Simulation summary

With r2SCAN meta-GGA, we obtain for Cd2InMo3Se8 (space group R-3m) (remark: without LO-TO splitting) a maximum zone-center phonon frequency (no LO-TO splitting) of 236 cm^-1.
With r²SCAN+rVV10, we obtain for tetradymite (Bi2Te2S) a bulk elastic modulus of 30 GPa.
Calculations on SrNiSn2 (space group Cmcm) with r²SCAN+rVV10 yield a width of the energy window where the principal components of Re ε differ in sign of 0.00 eV, a chroma of 3, a CIELAB lightness of 71, an a* (CIE 1976 L*a*b*) of 3, a CIE b* of 0.0 and a minimum ħω_p over polarizations of 3.89 eV.
Calculations on Sm3AuO6 (space group P-1) with r²SCANh yield a static dielectric constant ε0 of 16.0.
With perturbation theory (r²SCAN), we obtain for Ga4GeSb2Te (space group I-42m) a high-frequency dielectric constant used as input to AMSET of 14.5.
Calculations on Sc4GeTe4 (space group C2/m) (temperature: 300, mass of: Sc, mass: 127.6) with Boltzmann equation in r²SCAN, with Sc's mass set to 127.6 yield a r²SCAN BTE mode-averaged phonon linewidth normalized by frequency at 300 K with mass substitution on one element of 0.92 %, a relative coherence contribution to the lattice thermal conductivity at 300 K (BTE, r2SCAN, one element's mass changed) of 2.46 %, a Γ_4ph/Γ_total of heat-carrying phonons at 300 K (r2SCAN, BTE, mass of one element changed) of 6.1 % and a phonon MFP at 50% κL accumulation at 300 K from the r2SCAN BTE with the atomic mass of one element modified of 38.1 nm.
Calculations on Mg2Ni2Sn (space group Immm) with r2SCAN meta-GGA yield a ρ(300 K) for 8 nm × 8 nm wire from r2SCAN of 13.3 uOhm cm.
Calculations on CdInPS (space group R3m) (temperature: 300, mass of: Cd, mass: 65.4) with Boltzmann equation in r²SCAN, with Cd's mass set to 65.4 yield a relative coherence contribution to the lattice thermal conductivity at 300 K (BTE, r2SCAN, one element's mass changed) of 0.34 %, a Γ_4ph/Γ_total of heat-carrying phonons at 300 K (r2SCAN, BTE, mass of one element changed) of 26.6 %, a phonon MFP at 50% κL accumulation at 300 K from the r2SCAN BTE with the atomic mass of one element modified of 333.6 nm, an a-axis lattice thermal conductivity κ_lat at 300 K with mass substitution on one element (r2SCAN, phonon BTE) of 25.70 W/mK, a phonon thermal conductivity along the b axis at T = 300 K from r²SCAN Boltzmann transport calculations with the mass of one atomic species modified of 25.70 W/mK and a c-axis lattice thermal conductivity at 300 K from the Boltzmann transport equation in r2SCAN with the atomic mass of one element altered of 23.13 W/mK.
Calculations on YGa2S4 (space group R-3m) with r²SCAN+rVV10 yield a magnetic moment per atom of 0.00 μB/atom.
Calculations on KBrF4 (potassium tetrafluorobromate) (space group I4/mcm) with HSE06+D3 yield an average volume per atom of 17.4 Å^3/atom. When it is measured, the volume is 17.61 Å³/atom (diffraction).
With r²SCANh, we obtain for Ca2ZrO4 (space group P4_122) (remark: without LO-TO splitting) a maximum zone-center phonon frequency (no LO-TO splitting) of 659 cm^-1.
With HSE06 hybrid DFT, we obtain for Mg2Cd3Se5 (space group I-4m2) a magnetic moment per atom of 0.00 μB/atom.
Calculations on In3AlSb4 (space group P-43m) with G0W0@r²SCAN, with spin-orbit coupling where it matters, at 300 K yield a hole DOS effective mass (G0W0) of 0.57 m₀.
Calculations on CdZn4Te5 (space group P3m1) with derived from AMSET without the carriers' screening of phonons (r²SCAN's bands fitted to HSE06's, with spin-orbit coupling), and from the phonons' Boltzmann equation (r²SCAN+rVV10) yield a dimensionless figure of merit at 600 K, optimised over electron concentration, with the phonon thermal conductivity scaled from 300 K of 0.092.
Calculations on the (110) surface of Ag2SO3 (space group P21/c) with r2SCAN meta-GGA yield a surface energy of 0.36 J/m^2.
With r²SCAN+rVV10, we obtain for a (110)-oriented surface of Ca5In2Sb6 (space group Pbam) (terminated at a different atomic plane) a surface energy of 0.73 J/m^2.